Compound & Symmetry & Case & Theory & Remark & Result & experimental value \\
\hline
AlBiO$_3$ & No. 160 & -2.4% equibiaxial strain in (0001) & DFT (PBEsol) & - & atomic volume 10.6 Å³ per atom & - \\
Ti2ZrWSi4 & Pm & - & DFT (PBEsol) & doubtful: it includes the strain energy of another functional's geometry & E$_f$ -0.65 eV per atom & - \\
LaB6 & Pm-3m & at 4 GPa & rSCAN & - & calculated energy band gap 0.00 eV & - \\
As$_8$S$_9$ & No. 166 & - & PBE+D3(BJ) & - & atomic volume 20.0 Å³ per atom & As8S9 (P2/c): volume 24.85 Å³/atom (diffraction) \\
P-gold(I) bromide & - & +1.6% equibiaxial strain in (001) & GW (G0W0 from PBE) & - & calculated energy band gap 2.67 eV & - \\
Au$_3$RbSe$_2$ & No. 164 & +1.5% uniaxial strain parallel to [0001] & GW (G0W0 from PBE) & - & calculated direct band gap 2.608 eV & - \\
hcp Co & P63/mmc & - & MACE-MPA-0 (machine-learned potential) & without LO-TO splitting & ω$_{max}$(Γ) 246 cm-1 & - \\
ZB gallium arsenide & - & - & DFT-LDA & - & atomic volume 22.3 Å³ per atom & volume 22.59 Å³/atom (diffraction) \\